First-principles data

At the MACE-MPA-0 (machine-learned potential) level, tetragonal tungsten(VI) oxide (WO<sub>3</sub>) (P-42<sub>1</sub>m, #113) (at 8 GPa) shows a volume of 13.9 Å³ per atom. When WO3 (P21/c) at ambient pressure is measured, the volume is 13.24 Å³/atom (diffraction). According to PET-MAD-S 1.6+D3(BJ) (machine-learned potential), hexagonal Be<sub>2</sub>ClInN<sub>2</sub> (P-6m2, #187) has a volume of 11.0 Å³ per atom.